NiPtBi2 (P-3m1) by vdW-DF-C09 → density of states within about 0.2 eV of the Fermi level 0.565 states/eV per atom, mean Fermi velocity 7.316 10⁵ m/s, shear modulus (Hill average) 33.91 GPa, Young's modulus (Hill average) 92.07 GPa, elastic constant C11 141.7 GPa, elastic constant C12 87.80 GPa
Rb4AuBr3 (#65), neutral bromine interstitial (Br_i), 32-atom supercell by RS-DDH (remark: doubtful) → computed widest gap near the Fermi level 2.582 eV
CaB2C2 (#140), indium dopant on a calcium site (In_Ca), 1 out of 8 by hybrid DFT (HSE06) → computed widest gap near the Fermi level 0.415 eV, computed gap between filled and empty levels 0.000 eV
Cs2CaCdI6, (10-10) thin film, thickness ≈ 7 Å, Br substituted for the outermost I by DFT (r2SCAN) → ionization potential 5.60 eV
Zr4GaC3 (#194) by hybrid DFT (HSE06) → density of states within about 0.4 eV of the Fermi level 0.179 states/eV per atom
CaNiGe (#129) by DFT (r2SCAN) → lattice constant a 4.167 Å, lattice constant c 6.595 Å, density 4.971 g/cm³, mean distance to the nearest neighbour 2.594 Å, shortest distance between two atoms 2.408 Å [experimental value: a = 4.193, c = 6.626 Å (X-ray diffraction)]
Li2YO6I (R-3) by DFT-PBEsol (remark: without LO-TO splitting) → highest zone-center phonon frequency 742 cm⁻¹
CsMgBr3 (P63/mmc), neutral Br interstitial, 30-atom cell, from the pure elements by hybrid DFT (HSE06) (remark: doubtful: it includes the strain energy of another functional's geometry) → formation energy 1.50 eV